DFT results

Ag2InGaSeS3 (P1, triclinic)
functional: HSE06
calculated Eg^dir: 1.66 eV

U8Al23 (P4/mmm, tetragonal), without spin polarization
functional: r²SCAN
E_form: -0.01 eV/atom

Pb4Hf3TeO13 (R3m)
functional: r²SCAN
remark: without LO-TO splitting
top zone-centre optical mode: 806 1/cm

AgTaO3 (R-3c), (10-11) surface
functional: r²SCAN
remark: may be polar
E_surf: 1.36 J m⁻²

TiCoNi2(102) slab (Amm2, orthorhombic)
functional: r²SCAN
E_surf: 2.61 J m⁻²

Ra3Sn2S7 (P2_1/c, monoclinic), point defect K_Ra
functional: derived from HSE06, and from the study of a defect (r2SCAN+rVV10, against HSE06's band edges, with one trapped carrier's self-interaction removed)
depth of the dopant acceptor level from the nearest band edge: 0.76 eV

MgCdTe2(100) slab (P-4m2, tetragonal)
functional: band alignment in G0W0 (on r2SCAN's bands)
E_vac − E_VBM at the G0W0 level: 6.75 eV
EA (G0W0): 3.96 eV
one-shot GW hole barrier ΔEv from CdTe for the most stable surface: 0.45 eV
lower of the electron and hole barriers from CdTe (G0W0): 0.45 eV
electron injection barrier from CdTe at the most stable face (G0W0): 0.53 eV

MgWRu2 (Fm-3m, cubic)
functional: r²SCAN
total magnetic moment per atom: 0.00 μB per atom

cobalt triantimonide skutterudite
functional: r²SCAN
volume per atom: 23.2 Å^3/atom
observed: volume = 23.69 Å³/atom (diffraction)

MnP-type iridium monosilicide(011) slab (Pnma, orthorhombic)
functional: LDA
E_surf: 1.87 J m⁻²

LiTi3Te6 (P-31m, trigonal)
functional: r2SCAN+rVV10
remark: the magnetic order is undecided
maximum atomic magnetic moment μ_max: 0.37 μ_B
volume magnetization μ0M: 0.05 T
modulus of the electron spin polarization P(EF): 60 %
energy advantage of parallel spin alignment over the best alternative arrangement: 0.0 meV per magnetic atom

LiAlTiO4 (Imma, orthorhombic)
functional: DD-r2SCANH
calculated electronic band gap: 5.45 eV